Calculated properties

Task: estimate the HSE06 hybrid DFT result for Mn3Ga2Al [Cmmm, #65] (remark: doubtful: it includes the strain energy of another functional's geometry).
Answer: formation energy -0.03 eV per atom

Task: estimate the HSE12s result for a (001) slab of Pb4CdS5 [Immm, #71] (d_slab = 10.3 Å) (remark: doubtful: it includes the strain energy of another functional's geometry).
Answer: surface energy 0.64 J/m²

Task: estimate the SCAN+rVV10 result for WPt6Ni [P4/mmm, #123].
Answer: density of states within about 0.4 eV of the Fermi level 0.699 states/eV per atom, spin polarisation near the Fermi level -23.70 % and largest spin moment on one atom 1.098 μB

Q: What does WC give for Ti3Pd2PtIn3 [P-62m, #189]?
A: The calculated band gap is 0.00 eV.

Q: What does LAK give for Rh2Ni5Al7 [P2/m]?
A: The density of states within about 0.4 eV of the Fermi level is 0.433 states/eV per atom.

Q: What does r²SCAN+SOC give for Zr5InPb3 [P63/mcm]?
A: The density of states within about 0.4 eV of the Fermi level is 0.648 states/eV per atom.

Task: estimate the r2SCAN meta-GGA result for Sc2Au3Ag [P4mm].
Answer: lattice constant a 3.544 Å, lattice constant c 8.776 Å, density 11.88 g/cm³, mean distance to the nearest neighbour 2.859 Å and shortest distance between two atoms 2.834 Å

Task: estimate the vdW-DF-cx+SOC result for the (100) surface of CaCo2Sn2 [I4/mmm] (4.2 Å film).
Answer: calculated band gap 0.00 eV

Q: What does SCAN+rVV10 give for Zr substituting for Nb (site 3 of 5) in Nb14VSn [P4/mmm] (1 in 28) (remark: doubtful: it includes the strain energy of another functional's geometry)?
A: The substitution energy is 0.24 eV.

Task: estimate the HSE06 hybrid DFT result for ScMo2Al4 [I4/mmm, #139].
Answer: density of states within about 0.4 eV of the Fermi level 0.356 states/eV per atom, shear modulus (Hill average) 97.52 GPa, Young's modulus (Hill average) 240.0 GPa, elastic constant C11 264.1 GPa, elastic constant C12 107.6 GPa and elastic constant C13 60.93 GPa

Q: What does PET-MAD-S 1.6 (machine-learned potential) give for neutral interstitial hydrogen (H_i) in La2CuZn4Ga3 [P-4m2, #115] (30-atom host supercell, chemical potentials taken from the elemental phases)?
A: The formation energy is -0.24 eV.

Task: estimate the r2SCAN meta-GGA result for Ga5N3SeS2 [Pmm2, #25].
Answer: formation energy -0.58 eV per atom

Q: What does OFR2 give for substitutional lead on the aluminum site (Pb_Al) in Ti4AlCN2 [P6_3/mmc, #194] (dopant: Pb, 25%)?
A: The density of states within about 0.4 eV of the Fermi level is 0.416 states/eV per atom.

Experiment gives EuCo2Si2 (I4/mmm) a Debye temperature of 332 K (single crystal, calorimetric, low-temperature specific heat).
Task: estimate the GGA-PBEsol result for EuCo2Si2 [I4/mmm].
Answer: transverse speed of sound in a polycrystal 3.495 km/s and elastic Debye temperature 468.9 K

Q: What does MACE-MPA-0 (machine-learned potential) give for substitutional germanium on the oxygen site (Ge_O) (site 3 of 4) in Bi2Al4O9 [Pbam, #55] (substitution level 1/18)?
A: The substitution energy is 8.55 eV.

Task: estimate the r²SCAN+rVV10 result for a 2D form of TiCr3Te8 [R-3m, #166] (thickness of 2 layers).
Answer: calculated band gap 0.00 eV

Q: What does GGA-PBEsol give for the (100) surface of Sc5Ga2N7 [C2/m] (9.8 Å film) (remark: doubtful: this method may have relaxed the cell to another structure than the given one)?
A: The ionization potential is 4.89 eV.

Task: estimate the r²SCAN+D3(BJ) result for Br substituting for Se (site 6 of 9) in Ti2Sn3SSe9 [P1] (1 in 18).
Answer: density of states within about 0.4 eV of the Fermi level 0.220 states/eV per atom

Q: What does DFT-LDA give for the neutral fluorine vacancy (V_F) in Hg2NbF6 [P-31m, #162] (27-atom host supercell, chemical potentials taken from the elemental phases) (remark: doubtful: it includes the strain energy of another functional's geometry)?
A: The formation energy is 3.61 eV.

Task: estimate the GGA-PBEsol result for a (110) slab of Hf3Mn2Pd [P4/mmm, #123] (d_slab = 6.7 Å).
Answer: work function 4.25 eV

Q: What does r2SCAN meta-GGA give for VRh2Pt [Ama2, #40]?
A: The density of states within about 0.2 eV of the Fermi level is 0.725 states/eV per atom.

Task: estimate the v2-sregTM result for a neutral Ru interstitial in Zr2RuGe2 [P4/mbm] (30-atom cell).
Answer: density of states within about 0.4 eV of the Fermi level 0.461 states/eV per atom

Task: estimate the mBEEF result for substitutional scandium on the magnesium site (Sc_Mg) in MgVI4 [R-3m, #166] (substitution level 1/4) (remark: doubtful: it includes the strain energy of another functional's geometry).
Answer: substitution energy 0.05 eV

Q: What does HISS give for La4GaSn3 [Pmm2, #25]?
A: The density of states within about 0.4 eV of the Fermi level is 0.637 states/eV per atom.

Q: What does vdW-DF-cx give for P substituting for O (4-fold site) in perovskite YGaO3 [Pnma] (1 in 24)?
A: The net spin moment of the cell is 1 μB and the largest spin moment on one atom is 0.530 μB.

Task: estimate the MS1 result for a (110) slab of Sr3Pd2As3 [Cmcm, #63] (d_slab = 8.1 Å).
Answer: density of states within about 0.2 eV of the Fermi level 0.547 states/eV per atom

Task: estimate the HSE06 hybrid DFT result for a (110) slab of TiIrO4 [I4_1md, #109] (d_slab = 6.9 Å).
Answer: calculated band gap 0.00 eV

Q: What does PET-MAD-S 1.6 (machine-learned potential) give for substitutional carbon on the boron site (C_B) in YIr3B2 [P6/mmm, #191] (substitution level 1/12)?
A: The substitution energy is 2.49 eV.

Q: What does HSE06 hybrid DFT give for the (001) surface of BaCuSe2 [P4/nmm] (9.4 Å film) (remark: doubtful: it includes the strain energy of another functional's geometry)?
A: The surface energy is 0.25 J/m².

Task: estimate the AM05 result for a neutral tantalum antisite on the hafnium site (Ta_Hf) in Hf2TaNb3C6 [P-3m1, #164] (36-atom host supercell, chemical potentials taken from the elemental phases) (remark: doubtful: it includes the strain energy of another functional's geometry).
Answer: formation energy 0.94 eV

Q: What does HSEsol give for SrBiO2Cl [P2_1/m, #11]?
A: The mean electron effective mass is 0.83 electron masses.

Q: What does WC give for substitutional molybdenum on the vanadium site (Mo_V) in Nb2V3Rh [P6_3/mmc, #194] (dopant: Mo, 16.7%)?
A: The density of states within about 0.4 eV of the Fermi level is 1.091 states/eV per atom.